DFT-r2SCAN gives rhombohedral BaTiO<sub>3</sub> a density of 5.960 g/cm³, a mean distance to the nearest neighbour of 2.067 Å, a lattice constant a of 5.678 Å, a lattice constant c of 6.982 Å and a shortest distance from Ti to another atom of 1.888 Å. Experiment gives BaTiO3 (R3m) a = 5.654, c = 6.954 Å (diffraction). Experiment gives BaTiO3 (P4mm) a density of 6.02 g/cm³ (300 K).

rev-vdW-DF2 gives AlBP2 [Amm2] a density of 2.163 g/cm³, a mean distance to the nearest neighbour of 1.964 Å, a lattice constant a of 3.523 Å, a lattice constant c of 6.334 Å and a mean distance from the P site to its first shell of neighbours of 1.921 Å.

DFT-PBEsol predicts that SnZn<sub>3</sub>O<sub>4</sub> [Imm2] has a density of 5.935 g/cm³, a mean distance to the nearest neighbour of 1.973 Å, a lattice constant a of 3.739 Å, a lattice constant b of 7.767 Å, a lattice constant c of 7.300 Å and a mean distance from the Sn site to its 5 nearest neighbours of 2.281 Å.

DFT-PBE gives Ir6GeSi2 [P-62m] a density of 16.26 g/cm³, a mean distance to the nearest neighbour of 2.402 Å, a lattice constant a of 6.258 Å, a lattice constant c of 3.861 Å and a mean distance from the Ir site to its first shell of neighbours of 2.757 Å.

DFT-r2SCAN predicts that Fe7Co [Im-3m] (+2% biaxial strain in the (001) plane) has a density of 7.971 g/cm³, a mean distance to the nearest neighbour of 2.479 Å, a shortest distance from Fe to its first shell of neighbours of 2.479 Å, a longest distance from Fe to its first shell of neighbours of 2.479 Å and a strain normal to the (001) plane of -2.584 %.

DFT-PBE predicts that ordered Ga<sub>0.6</sub>Al<sub>0.4</sub>P [R3m] has a density of 3.329 g/cm³, a mean distance to the nearest neighbour of 2.382 Å, a lattice constant a of 3.893 Å, a lattice constant c of 47.66 Å and a mean distance from the P site to its 4 nearest neighbours of 2.384 Å.

DFT-PBEsol predicts that γ′-Ni<sub>3</sub>Al has a density of 7.733 g/cm³, a mean distance to the nearest neighbour of 2.489 Å, a lattice constant a of 3.520 Å and a mean distance from the Al site to its 12 nearest neighbours of 2.489 Å. Measurements on Ni3Al (Pm-3m) find a density of 7.5 g/cm³ and a = 3.57 Å (L1_2 (γ'), 298 K, stoichiometric).

DFT-r2SCAN gives Hf3TaSi8 [C222] a density of 8.387 g/cm³, a mean distance to the nearest neighbour of 2.591 Å, a lattice constant a of 8.511 Å, a lattice constant b of 8.788 Å, a lattice constant c of 4.982 Å and a mean distance from the Hf site to its 10 nearest neighbours of 2.781 Å.

PBE+D3(BJ) gives ordered AlSe<sub>0.625</sub>S<sub>0.375</sub> [P3m1] a density of 3.151 g/cm³, a mean distance to the nearest neighbour of 2.400 Å, a lattice constant a of 3.660 Å and a mean distance from the Al site to its 4 nearest neighbours of 2.441 Å.

DFT-PBEsol gives VMnB<sub>4</sub> [Pmmm] a density of 5.482 g/cm³, a mean distance to the nearest neighbour of 1.891 Å, a lattice constant a of 2.952 Å, a lattice constant b of 2.979 Å, a lattice constant c of 5.137 Å and a mean distance from the V site to its 12 nearest neighbours of 2.268 Å.

DFT-PBEsol gives MgTiH<sub>3</sub> [Cmcm] a density of 2.826 g/cm³, a mean distance to the nearest neighbour of 1.875 Å, a lattice constant a of 3.024 Å, a lattice constant b of 11.98 Å, a lattice constant c of 4.880 Å and a mean distance from the Ti site to its 7 nearest neighbours of 1.889 Å.

DFT-PBE predicts that zinc-blende InAs [F-43m] (+3% biaxial strain in the (110) plane) has a density of 5.141 g/cm³, a mean distance to the nearest neighbour of 2.694 Å, a shortest distance from In to its first shell of neighbours of 2.694 Å, a longest distance from In to its first shell of neighbours of 2.730 Å and a strain normal to the (110) plane of -1.784 %. When unstrained InAs (F-43m) is measured, the density is 5.655 g/cm³ (single crystal, 293 K).

DFT-PBEsol gives Sr<sub>2</sub>Mn<sub>2</sub>O<sub>5</sub> [P4/mmm] (↑↓↑↓ spin stacking of (100) planes) a density of 5.630 g/cm³ and a mean distance to the nearest neighbour of 2.041 Å.

DFT-PBE predicts that ZrV2N3 [I4/mmm] has a density of 6.421 g/cm³, a mean distance to the nearest neighbour of 2.025 Å, a lattice constant a of 3.058 Å, a lattice constant c of 13.01 Å and a mean distance from the V site to its 6 nearest neighbours of 2.160 Å.

DFT-PBEsol gives CoFe [I4<sub>1</sub>/amd] a density of 8.822 g/cm³, a mean distance to the nearest neighbour of 2.440 Å, a lattice constant a of 3.451 Å, a lattice constant c of 7.256 Å and a mean distance from the Co site to its 12 nearest neighbours of 2.482 Å. Measurements on CoFe (wairauite, Pm-3m) find a density of 8.2 g/cm³.

rev-vdW-DF2 gives ordered WSnSe<sub>3.5</sub>Te<sub>0.5</sub> [P3m1] a density of 7.519 g/cm³, a mean distance to the nearest neighbour of 2.673 Å, a lattice constant a of 3.561 Å, a lattice constant c of 25.85 Å and a mean distance from the Sn site to its 6 nearest neighbours of 2.723 Å.